First-principles data

Formula & Symmetry & System & experiment & Functional & Remark & Result \\
\hline
HT-clinoenstatite MgSiO$_{3}$ & - & +3% isotropic strain within the (001) plane & - & PW91 & - & strain-induced change in total energy 9.141 meV atom⁻¹; avg. in-plane stress (+ = tension) 4.526 GPa \\
HfSi$_{3}$C$_{4}$ & No. 156 & - & - & RPBE & - & calculated minimum direct energy gap 0.979 eV \\
Ni$_{3}$Fe & No. 139 & - & Ni3Fe (Pm-3m): volume 11.14 Å³/atom (diffraction) & MEAM (force field) & - & atomic volume 11.2 Å3/atom \\
KSrNbTaO6 & F-43m & - & - & DFT (PBEsol) & - & near-Fermi-level density of states (DOS, window half-width ≈ 0.2 eV) 0.167 states/eV per atom \\
Ni$_{2}$Cu$_{3}$ & No. 12 & -2% isotropic strain within the (001) plane & - & MACE-MPA-0 (machine-learned potential) & - & strain-induced change in total energy 6.620 meV atom⁻¹; avg. in-plane stress (+ = tension) -4.828 GPa \\
HfTiO4 & R-3m & at 20 GPa & - & rVV10 & - & hole eff. mass (directional harmonic avg.) 0.658 m0 \\
hexagonal GaN & - & at 16 GPa & GaN (wurtzite, P63mc) at ambient pressure: band gap 3.4 eV (at Γ) & HSE06@PBE & - & calculated minimum direct energy gap 3.805 eV \\
RbKLa2Se4 & C2/m & - & - & DFT (PBE) & - & D$_{calc}$ 4.408 g cm⁻³; avg. NN distance r$_{NN}$ 3.137 Å; a-axis lattice constant 15.88 Å; cell parameter along the b axis 4.465 Å; lattice parameter c 7.735 Å; lattice parameter β (conventional cell) 99.29 ° \\
CaGe$_{2}$ & No. 186 & +1% isotropic strain within the (0001) plane & - & DFT (PBE) & - & near-Fermi-level density of states (DOS, window half-width ≈ 0.2 eV) 0.119 states/eV per atom; strain-induced change in total energy 1.610 meV atom⁻¹; avg. in-plane stress (+ = tension) 1.044 GPa \\
GaInAsSb & C2/m & at 6 GPa & - & PET-OMAD-S (machine-learned potential) & - & atomic volume 20.7 Å3/atom \\
SrTiNi$_{2}$As$_{2}$ & No. 160 & - & - & PET-OMat-S (machine-learned potential) & - & ΔH$_{f}$ -0.67 eV atom⁻¹ \\
Sn$_{2}$S$_{2}$SeTe & No. 156 & using the Mo$_{2}$S$_{2}$SeTe cell parameters & - & r²SCAN+rVV10 & without LO-TO splitting & highest-frequency Γ mode without LO–TO splitting 389 1/cm \\